DFT results

trigonal Al$_{2}$InP$_{3}$ (P3m1, no. 156) / WC / computed lowest direct bandgap: 1.639 eV
trigonal CdTe$_{2}$Zn (P3m1, no. 156) / DFT-PBEsol / computed lowest direct bandgap: 0.620 eV
GST124 (GeSb$_{2}$Te$_{4}$), nanosheet / HSE06@PBE / computed lowest direct bandgap: 1.213 eV
orthorhombic MgO$_{4}$Zn$_{3}$ (Pmm2, no. 25), at p = 20 GPa / HSE06@PBE / computed lowest direct bandgap: 3.363 eV [measured: Mg0.25Zn0.75O (alloy, wurtzite, P63mc): band gap = 3.8 eV (film, 300 K, optical absorption)]
orthorhombic lead(II) oxide (PbO) (Pmn2$_{1}$, no. 31) / PBE+D3(BJ) (remark: doubtful) / computed lowest direct bandgap: 1.781 eV [measured: PbO (P4/nmm): smallest direct gap = 2.84 eV (300 K, optical absorption)]
LaLuAl2O6 (I-42m) / DFT (r2SCAN) / computed lowest direct bandgap: 4.404 eV
Ge4SSe3 (P21), +2.4% uniaxial strain along [010] / GLLB-SC / computed lowest direct bandgap: 1.712 eV
tetragonal Hf$_{2}$O$_{8}$SiSn (I$\bar{4}$m2, no. 119) / PBE0@PBE / computed lowest direct bandgap: 6.125 eV
LaYAl2O6 (Imm2) / GW (G0W0 from PBE) / computed lowest direct bandgap: 6.072 eV
tetragonal O$_{6}$Pb$_{2}$SbSc (P4/mmm, no. 123), at p = 6 GPa / DFT-PBE / computed lowest direct bandgap: 2.266 eV
corundum-type rhodium(III) oxide, (0001) biaxial strain, ε$_{∥}$ = +1.6%, ε$_{⊥}$ = 0 / HSE06@PBE / computed lowest direct bandgap: 2.038 eV [measured: unstrained Rh2O3 (III, Pbca): band gap = 1.2 eV]
orthorhombic hafnium germanate (HfGeO$_{4}$) (Pmmn, no. 59), cell parameters taken from HfZrO$_{4}$ / GW (G0W0 from PBE) / computed lowest direct bandgap: 1.057 eV